{"compound": "zinc blende cadmium telluride", "method": "SevenNet-0 (machine-learned potential)", "remark": "without LO-TO splitting", "highest Γ-point phonon frequency [cm-1]": 127, "measured": "highest zone-centre phonon = 141 cm⁻¹ (Raman scattering)"}
{"compound": "orthorhombic nickel monosilicide (NiSi)", "space_group": "Pmmn", "system": "(001) plane strained biaxially by +1.5%", "method": "PET-OMat-S (machine-learned potential)", "remark": "without LO-TO splitting", "highest Γ-point phonon frequency [cm-1]": 416, "measured": "NiSi (Pnma): highest zone-centre phonon = 398 cm⁻¹ (film, Raman scattering at room temperature)"}
{"compound": "trigonal Co2Pd2SiGe", "space_group": "P3m1", "method": "PET-OMat-S (machine-learned potential)", "remark": "doubtful: it relaxed to a cell whose proportions differ from the given one's by over 8%; without LO-TO splitting", "highest Γ-point phonon frequency [cm-1]": 363}
{"compound": "γ′-TiCo3", "method": "EAM (force field)", "remark": "without LO-TO splitting", "highest Γ-point phonon frequency [cm-1]": 328}
{"compound": "cubic Ag2HgGe", "space_group": "F-43m", "method": "PBEsol", "remark": "without LO-TO splitting", "highest Γ-point phonon frequency [cm-1]": 112}
{"compound": "Ti", "space_group": "P6/mmm", "system": "+3% biaxial strain in the (10-10) plane", "method": "LDA", "remark": "without LO-TO splitting", "highest Γ-point phonon frequency [cm-1]": 210}
{"compound": "NaInS2", "space_group": "R-3m", "system": "+3% biaxial strain in the (0001) plane", "method": "PBEsol", "remark": "without LO-TO splitting", "highest Γ-point phonon frequency [cm-1]": 267, "measured": "NaInS2 (rhombohedral layered, R-3m): highest zone-centre phonon = 293 cm⁻¹ (film, 300 K, Raman)"}
{"compound": "rock-salt MgS", "space_group": "Fm-3m", "method": "PBE+D3(BJ)", "remark": "without LO-TO splitting", "highest Γ-point phonon frequency [cm-1]": 255, "measured": "highest zone-centre phonon = 240 cm⁻¹ (infrared spectroscopy)"}
{"compound": "K2NiF4-type strontium orthotitanate", "system": "+1.5% (100) biaxial strain, out-of-plane dimension fixed", "method": "r2SCAN", "remark": "without LO-TO splitting", "highest Γ-point phonon frequency [cm-1]": 539, "measured": "unstrained Sr2TiO4 (I4/mmm): highest zone-centre phonon = 578 cm⁻¹ (powder, Raman)"}
{"compound": "orthorhombic PdAuAg2", "space_group": "Pmm2", "method": "EAM (force field)", "remark": "without LO-TO splitting", "highest Γ-point phonon frequency [cm-1]": 190}
{"compound": "cubic silver bromide (AgBr)", "space_group": "Fm-3m", "method": "PBE+rVV10L", "remark": "without LO-TO splitting", "highest Γ-point phonon frequency [cm-1]": 82, "measured": "highest zone-centre phonon = 79 cm⁻¹ (290 K, far-infrared reflection)"}
{"compound": "orthorhombic HfVP2", "space_group": "Imm2", "method": "MACE-MPA-0 (machine-learned potential)", "remark": "without LO-TO splitting", "highest Γ-point phonon frequency [cm-1]": 347}